Simulation summary

zinc beryllium selenide (ZnBe3Se4) in P-43m, #215; HSE06; E_form: -0.89 eV atom⁻¹
silver beryllium indium telluride (AgBe2InTe4) in Pc, #7; a learned potential, harmonic, on a structure that the potential relaxed and DFT didn't; lowest zone-center optical phonon frequency (MLIP, imaginary shown as negative): 37 1/cm; ω_max(Γ) (MLIP, no LO-TO splitting): 490 1/cm; lowest phonon frequency at cell-doubling wavevectors from a machine-learning potential (negative if imaginary): 33 1/cm; frequency of the most unstable phonon mode with a machine-learned interatomic potential (negative, or 0 if all modes are stable): 0 1/cm; highest phonon frequency from a machine-learned interatomic potential: 500 1/cm; average phonon frequency from a machine-learning interatomic potential: 194 1/cm
intermetallic Rb3KBa2Cu2 in P3m1, #156; r²SCAN; volume per atom: 58.4 Å³/atom
Ga2GeO5 in C2/m, #12, temperature: 300; HSE06; phonon thermal conductivity along c at 300 K from Boltzmann transport calculations with the HSE06 hybrid functional: 10.93 W/(m K)
hafnium tin oxide (HfSnO4) in Cmmm, #65, temperature: 300; HSE06; BTE-calculated κ_latt in the direction of easiest heat flow at 300 K (DFT-HSE06): 47.95 W/(m K); orientation-averaged phonon thermal conductivity at 300 K excluding phonon-isotope scattering (BTE with the HSE06 hybrid functional): 34.36 W/(m K); τ_4ph⁻¹/τ_tot⁻¹ for heat-carrying phonons at T = 300 K (HSE06, Boltzmann equation): 3.5 %; phonon MFP at 50% of cumulative κ_L at 300 K from the HSE06 Boltzmann transport equation: 78.3 nm; HSE06 lattice thermal conductivity in the a direction at 300 K from the phonon BTE: 25.45 W/(m K); BTE-calculated LTC along the b axis at 300 K using HSE06: 27.74 W/(m K)
thulium copper oxide (TmCuO2) in R-3m, #166; r2SCAN+U (remark: 4f levels left out); computed E_gap: 3.14 eV
lutetium nickel oxide (Lu2Ni2O7) in Fd-3m, #227; r2SCAN+U; density: 8.45 g cm⁻³; decomposition energy ΔE_d (compound minus competing phases): 33 meV/atom
bismuth iron oxide (BiFeO3) in Pna2_1, #33; r2SCAN+U; bulk modulus K: 75 GPa [measured: BiFeO3 (R3c): bulk modulus 100 GPa (powder, synchrotron XRD in a diamond anvil cell at room temperature)]